formula	symmetry	case	method	result	expt.
LiLuZnO3	R3m	-	the learned potential PET-MAD, at its own relaxed structure and not DFT's	equilibrium volume predicted by a machine-learned interatomic potential 12.17 Å3/atom; formation energy ΔE_f with structures relaxed and evaluated by a machine-learned interatomic potential -2.630 eV/atom; energy relative to competing phases from a machine-learning potential at its own optimized geometries 54 meV per atom	-
CaAlOsO5	C2/c	-	a test of r2SCAN's magnetic order (no splitting calculated)	HSE06-calculated average altermagnetic (AM) splitting of opposite-spin bands 0.000 eV	-
La2MnVO6	P21/c	-	r2SCAN+U	calculated minimum direct band gap 0.70 eV	-
BaAuSb	P63/mmc	-	r²SCAN	E_form -1.08 eV/atom	-
LaRu4P12	Im-3	-	r²SCAN	mass density 5.75 g/cm3; formation energy with respect to competing phases -9 meV per atom; cohesive energy per atom 4.88 eV/atom; density of states at the Fermi level 0.26 per eV per atom	-
La2CrH6	Fm-3m	-	r²SCAN	mass density 5.48 g/cm3; formation energy with respect to competing phases 105 meV per atom; cohesive energy per atom 3.32 eV/atom	-
Eu3HF5	Imm2	-	r²SCAN	E_form -3.52 eV/atom	-
KLiP2O6	C2	gap: HSE06, wavelength: 589, thickness: 500	r2SCAN with independent particles and HSE06's gap, at long wavelengths	long-wavelength refractive index (IPA) 1.53; long-wavelength birefringence in the independent-particle approximation 0.025	-
OsGe4P4	P1	compare: mixture	RPBE against the same mixture	ΔE_RPBE vs. competing-phase mixture 46 meV per atom	-
MnV4O5	R-3m	-	r2SCAN+U	volume 10.3 Å3/atom	-
Ca3Co3Fe2O12	Ia-3d	-	r2SCAN+U	E_form -1.90 eV/atom	-
Na4ScO2F3	R-3m	element: Na, temperature: 800, vacancies: 2	PET-MAD, by classical dynamics	Arrhenius barrier E_act for Na diffusion at a vacancy fraction of 2% on Na sites, by MD with a universal ML force field 0.69 eV	-
LaMgBeH7	P1	-	r²SCAN	mass density 2.92 g/cm3; formation energy with respect to competing phases 38 meV per atom; cohesive energy per atom 2.93 eV/atom	-
Mo5Sb4	I4/m	-	r²SCAN	E_form 0.06 eV/atom	-
BaSb2	P21/m	-	HSE	calculated E_g 0.00 eV	-
ThIr2C	P6222	-	r²SCAN	E_form -0.45 eV/atom	-
RbVBr3	P63/mmc	-	r2SCAN+U+rVV10	E_form -1.56 eV/atom	-
bismuth trifluoride	Pnma	-	r²SCAN	volume 13.3 Å3/atom	BiF3 (Fm-3m): volume 12.09 Å³/atom (295 K, diffraction)
YAc2O3I3	P21/m	no spin	r2SCAN+rVV10	mass density 6.77 g/cm3; cohesive energy per atom 5.83 eV/atom	-
LuAgS2	R-3m	-	r2SCAN+rVV10	mass density 7.08 g/cm3; formation energy with respect to competing phases 22 meV per atom; cohesive energy per atom 4.97 eV/atom	-
Mg3Cd2O4(OH)2	P-3m1	-	r2SCAN+rVV10	E_form -2.02 eV/atom	-
MgNi2(BO3)2	Pnn2	-	r2SCAN+U	net spin moment 0.00 μB/atom	-
Y2CI	P63/mmc	-	r2SCAN+rVV10	net spin moment 0.00 μB/atom	-
CsCd2Br5	P31m	-	HSE	calculated minimum direct band gap 3.74 eV	-